Computed values

When cubic SnTe is calculated with MACE-MPA-0 (machine-learned potential), the bulk modulus K is 38 GPa. Experiment gives SnTe (Fm-3m) a bulk modulus of 37.8 GPa (isotropic average of measured elastic constants).